Computed values

[r2SCAN] Y3MnCo8 (No. 166): energy of formation = -0.1 eV per atom
[r2SCAN] (010) Ce3FeC3 surface (No. 63): work function = 2.5 eV
[vdW-DF-cx] Ta2Te (P4/nmm), (001) surface: surface energy = 0.3 J/m²
[r2SCAN] HfZr4C5 (R-3m): energy of formation = -1.0 eV per atom
[HSE06] MgF2 (Pbcn): calculated least direct gap = 9.66 eV [measured: MgF2 (P42/mnm): band gap 12.2 eV]
[r2SCAN+rVV10] (221) VCuAl2 surface (No. 123): work function = 4.2 eV
[r2SCAN+rVV10, against HSE06's band edges] ε-InSe, point defect In_Se: defect's donor level, below the conduction-band bottom = 0.60 eV, defect's acceptor level, above the valence-band top = 0.91 eV, defect's deepest level, from the nearer band edge = 0.55 eV
[r2SCAN] β-Y5Mg24: density = 2.41 g/cm³, energy above competing phases = 10 meV/atom, cohesive energy = 2.19 eV/atom, states at Fermi level = 0.62 per eV per atom
[evGW0] orthorhombic LiMgN: calculated band gap = 4.3 eV [measured: LiMgN (alloy, Fm-3m): band gap 3.2 eV (photoacoustic spectroscopy)]
[RPBE] (100) FeAl2O4 spinel surface: adsorption energy of H by RPBE = -0.31 eV, adsorption energy of Cl by RPBE = -1.92 eV, adsorption energy of H less that of Cl by RPBE = 1.61 eV
[r2SCAN+U+rVV10] β-PbO2 (No. 136): net moment = 0.0 μB per atom
[r2SCAN] Tm13In2 (P-1): shear modulus = 25 GPa, Young's modulus = 64 GPa